DFT (LDA) run on Pt3TeSe5 (P31m), +3% uniaxial strain along [11-20], other dimensions held finished: electronic density of states near the Fermi level (within about 0.2 eV) = 0.297 states/eV per atom
DFT-PBEsol run on Ba2PbSnO6 (Fm-3m) finished: volume per atom = 15.4 Å^3/atom
DFT-PBE run on SnSi3 (P-4m2) finished: C33 = 118.2 GPa, C44 = 56.28 GPa, Poisson's ratio from the Hill-averaged bulk and shear moduli = 0.226, empirically predicted hardness HV = 7.092 GPa, longitudinal wave velocity of the polycrystalline aggregate = 6.136 km/s, polycrystalline shear wave velocity = 3.651 km/s
RPBE run on Li2Pb (Fm-3m) (remark: doubtful) finished: electronic density of states near the Fermi level (within about 0.2 eV) = 0.623 states/eV per atom
DFT-PBE run on La2NP (R-3m), -0.5% biaxial strain in the (0001) plane (remark: without LO-TO splitting) finished: highest phonon wavenumber at q = 0 (without LO–TO splitting) = 349 cm^-1
GW (G0W0@PBEsol) run on anatase HfO2 (I41/amd) finished: calculated bandgap energy = 6.45 eV [measured: HfO2 (phase not stated): band gap = 5.8 eV]
DFT-PBEsol run on B2 HfCo (remark: not the ground state; doubtful) finished: bulk modulus B = 166 GPa
DFT-PBE run on Ba2ZrTiS6 (Pmm2) finished: volumetric mass density = 4.122 g cm⁻³, mean distance to the closest neighbouring atom = 2.604 Å, cell length a = 4.959 Å, unit-cell parameter b = 9.796 Å, lattice parameter c = 5.027 Å, average distance from the S site to its first coordination shell = 2.461 Å
DFT-PBEsol run on TaNbO5 (Pm), +1.6% biaxial strain in the (001) plane, other dimensions held (remark: doubtful) finished: direction-averaged hole mass mh (harmonic mean) = 2.189 m₀
DFT-r2SCAN run on B2 cesium chloride, +1.5% biaxial strain in the (110) plane finished: volume per atom = 36.2 Å^3/atom [measured: unstrained CsCl (Pm-3m): volume = 34.84 Å³/atom (diffraction)]
PET-OMat-S (machine-learned potential) run on Mg8S5Se3 (P3m1) finished: E_f = -1.35 eV/atom
DFT-PBEsol run on WMoO6 (P4/nmm) (remark: without LO-TO splitting) finished: highest phonon wavenumber at q = 0 (without LO–TO splitting) = 1044 cm^-1